Computed values

Formula & Symmetry & System & Method & Remark & Result & lab value \\
\hline
orthorhombic TiNbN$_{2}$ & Imma & - & GGA-PBE & - & energy of formation -1.31 eV/atom & - \\
tetragonal TiTaCr$_{2}$C$_{2}$ & P4mm & - & SevenNet-0 (machine-learned potential) & - & lowest optical phonon at the zone centre (negative if imaginary) 111.1 cm⁻¹ & - \\
orthorhombic AlB$_{5}$P$_{6}$ & Amm2 & - & rev-vdW-DF2 & - & lattice constant a 7.064 Å; lattice constant b 3.298 Å; lattice constant c 17.55 Å; density 2.167 g/cm³; mean distance to the nearest neighbour 1.890 Å; shortest distance from Al to its first shell of neighbours 2.127 Å & - \\
wurtzite CuH & - & +2% biaxial strain in the (10-10) plane, other dimensions held & WC & - & theoretical smallest direct gap 1.466 eV & - \\
NbSe$_{2}$ & - & nanosheet, -0.75% biaxial strain in its plane & MACE-MPA-0 (machine-learned potential) & - & energy relative to the unstrained cell 1.114 meV/atom; mean in-plane stress, positive in tension -0.681 N/m & - \\
CdGeO2 & P4mm & - & rev-vdW-DF2 & - & volume 14.4 Å³/atom & - \\
monoclinic SnSi$_{2}$Ge$_{3}$ & Cm & - & PET-OMAD-S (machine-learned potential) & - & volume 23.4 Å³/atom & - \\
rhombohedral Pd$_{4}$Al$_{3}$Ge & R3 & - & SCAN & - & density of states within about 0.2 eV of the Fermi level 0.199 states/eV per atom & - \\
monoclinic ordered Hf$_{0.25}$Zr$_{0.25}$Ti$_{0.5}$O$_{2}$ & Pm & - & GGA-PBE & - & lattice constant a 6.266 Å; lattice constant b 3.925 Å; lattice constant c 9.340 Å; density 3.567 g/cm³; mean distance to the nearest neighbour 1.900 Å; β of the conventional cell 90.01 ° & - \\
monoclinic CsLiMn$_{3}$O$_{6}$ & C2 & - & GGA-PBEsol & - & volume 12.8 Å³/atom & - \\
WMo & R-3m & - & r²SCAN & - & density 14.29 g/cm³; mean distance to the nearest neighbour 2.716 Å; lattice constant a 2.994 Å; lattice constant c 12.56 Å; shortest distance from W to another atom 2.716 Å & - \\
GaN & - & +2% biaxial strain in the (0001) plane & GLLB-SC & - & theoretical smallest direct gap 2.888 eV & unstrained GaN (hexagonal, P63mc): band gap 3.44 eV (298 K) \\
tetragonal TlGaTe$_{2}$ & I4/mcm & -4.5% uniaxial strain along [001] & GGA-PBE & - & energy relative to the unstrained cell 11.00 meV/atom; uniaxial stress, positive in tension -2.416 GPa & - \\
orthorhombic FeNiB$_{2}$ & Amm2 & +0.5% biaxial strain in the (001) plane & LDA & - & density of states within about 0.2 eV of the Fermi level 0.443 states/eV per atom; mean Fermi velocity 3.121 10⁵ m/s; spin polarisation near the Fermi level 6.47 %; largest spin moment on one atom 1.086 μB & - \\
Fe4PtNi3 & P4/mmm & - & GGA-PBE & - & volume 12.1 Å³/atom & - \\
trigonal ordered GaTe$_{0.25}$Se$_{0.5}$S$_{0.25}$ & P3m1 & - & revPBE+D3(BJ) & - & theoretical smallest direct gap 0.680 eV & - \\
NaNbO3 & R3c & - & GGA-PBEsol & without LO-TO splitting & top optical phonon 905 cm-1 & - \\
monoclinic Li$_{3}$FeAs$_{2}$O$_{8}$ & C2/c & - & PBE+U & - & volume 11.1 Å³/atom & - \\
SnGeHf2O8 & Cmm2 & at 6 GPa & GGA-PBE & - & hole mass (harmonic mean over directions) 1.872 m_e & - \\
tetragonal ordered In$_{0.5}$Ga$_{0.5}$Te & I4/mcm & - & PET-MAD-S 1.6 (machine-learned potential) & - & volume 30.8 Å³/atom & - \\
monoclinic Cs$_{2}$Rb$_{2}$NBr & Pm & on the lattice of Cs2Rb2NCl & WC & doubtful & density of states within about 0.4 eV of the Fermi level 0.234 states/eV per atom & - \\
monoclinic ordered Mg$_{0.5}$Zn$_{0.5}$SiO$_{3}$ & C2/c & - & SevenNet-0 (machine-learned potential) & - & shear modulus (Hill average) 30.88 GPa; Young's modulus (Hill average) 83.32 GPa; Poisson's ratio (Hill average) 0.349; longitudinal speed of sound in a polycrystal 6.906 km/s; transverse speed of sound in a polycrystal 3.324 km/s; elastic Debye temperature 457.6 K & - \\
Ag2TaNbO6 & R-3 & - & HSE06@PBE & - & theoretical band gap 3.42 eV & - \\
trigonal ordered Cd$_{0.25}$Zn$_{0.75}$S$_{0.5}$Se$_{0.5}$ & P3m1 & - & GGA-PBE & - & volume 23.2 Å³/atom & - \\
tetragonal Fe$_{2}$Co$_{2}$MnNi & P4/mmm & - & MACE-MPA-0 (machine-learned potential) & - & energy of formation 0.02 eV/atom & - \\
Sc$_{2}$Ge$_{2}$S$_{5}$ & - & nanosheet & WC+SOC & - & theoretical band gap 0.93 eV & - \\
monoclinic ordered AlAs$_{0.25}$P$_{0.25}$Sb$_{0.5}$ & Pm & - & MS2 & - & theoretical smallest direct gap 1.121 eV & - \\
rhombohedral ordered Sn$_{0.75}$Ge$_{0.25}$Te$_{0.75}$Se$_{0.25}$ & R3m & -2% biaxial strain in the (0001) plane & LDA & - & theoretical band gap 0.00 eV & - \\
monoclinic Hf$_{4}$CN$_{3}$ & C2/m & started as C2/m (form 1) & GGA-PBE & - & energy of formation -1.72 eV/atom & - \\
FeCoPdNi & Pmmm & -3% uniaxial strain along [010] & SevenNet-l3i5 (machine-learned potential) & - & energy relative to the unstrained cell 3.945 meV/atom; uniaxial stress, positive in tension -3.388 GPa & - \\
Ga6Se5S & Cm & - & r2SCAN+D4 & doubtful: it includes the strain energy of another functional's geometry & energy of formation -0.70 eV/atom & - \\
rhombohedral FeCl$_{2}$ & R$\bar{3}$m & - & vdW-DF2 & - & volume 22.9 Å³/atom & volume 21.91 Å³/atom (diffraction) \\